We ran PET-MAD-S 1.6 (machine-learned potential) on the (100) facet of orthorhombic PbBa₂F₆ (Immm, orthorhombic) (t_film = 6.4 Å) and found that its γ_surf is 0.50 J/m2.

When the (100) facet of orthorhombic SnPbS₂ (Pmmn, orthorhombic) (t_film = 6.2 Å) is calculated with DFT-r2SCAN (remark: doubtful), the work function is 3.97 eV. Experiment gives Sn0.5Pb0.5S (alloy, orthorhombic layered (SnS type), Pnma) a work function of 4.2 eV (film, (100) face, UPS).

We ran DFT-r2SCAN on the (100) facet of tetragonal Ni₅Pd₄Fe₄ (I4/m, tetragonal) (t_film = 4.7 Å) and found that its density of electronic states g(E) within roughly 0.2 eV on either side of the Fermi level is 0.546 states/eV per atom and its maximum site-projected spin moment is 3.353 μB.

We ran DFT-HSE06 on the (100) facet of tetragonal PtCuSrGe₂ (I-4m2, tetragonal) (t_film = 10.7 Å) and found that its work function is 3.78 eV.

When the (010) facet of monoclinic Zn₂CdO₃ (Cc, monoclinic) (t_film = 10.1 Å) is calculated with r2SCAN+D4, the VBM depth below vacuum is 5.69 eV.

We ran r2SCAN+D3(BJ) on a free-standing 2D crystal of rhombohedral Sc₃CF₃ (R-3, rhombohedral) (1-layer slab) and found that its work function is 3.28 eV.

When the (110) facet of tetragonal Ru₄Nb₃Ta (P4/mmm, tetragonal) (t_film = 8.6 Å) is calculated with DFT-r2SCAN, the γ_surf is 2.47 J/m2.

When tetragonal GaHg₂NaO₄ (I-42m, tetragonal) is calculated with DFT-HSE06, the heat of formation is -1.04 eV atom⁻¹.